Formula & Symmetry & System & observed & Theory & Computed E$_{g}$ [eV] \\
\hline
tetragonal GaAl$_{2}$N$_{3}$ & I4/mmm & ε$_{biax}$ = -2.25% in the (100) plane & GaAl2N3 (alloy, P63mc): band gap 4.87 eV (film, optical transmittance and reflectance) & PBE0@PBE & 4.9 \\
tetragonal ordered AlAs$_{0.5}$Sb$_{0.5}$ & P$\bar{4}$m2 & uniaxial strain ε = +1.2% along [001] & - & SCAN & 1.0 \\
tetragonal MoTaNbC$_{3}$ & I4mm & - & - & r²SCAN & 0.0 \\
tetragonal ordered Sc$_{0.5}$In$_{0.5}$N & P$\bar{4}$m2 & ε$_{biax}$ = +2% in the (001) plane, all other strains zero & - & PBE & 1.2 \\
tetragonal GaBAs$_{2}$ & P$\bar{4}$m2 & - & - & HSE06@PBE & 1.0 \\
rock-salt lithium iodide & - & at 0.5 GPa & LiI (NaCl structure, Fm-3m) at ambient pressure: band gap 6.1 eV & PBE0@PBE & 6.0 \\
rhombohedral magnesium germanium nitride (MgGeN$_{2}$) & R$\bar{3}$m & - & MgGeN2 (Pna21): band gap 4.28 eV (film, optical transmittance) & PBE0@PBE & 4.3 \\
B1 barium sulfide & - & at 3 GPa & BaS (Fm-3m) at ambient pressure: band gap 3.78 eV & PBEsol0 & 3.6 \\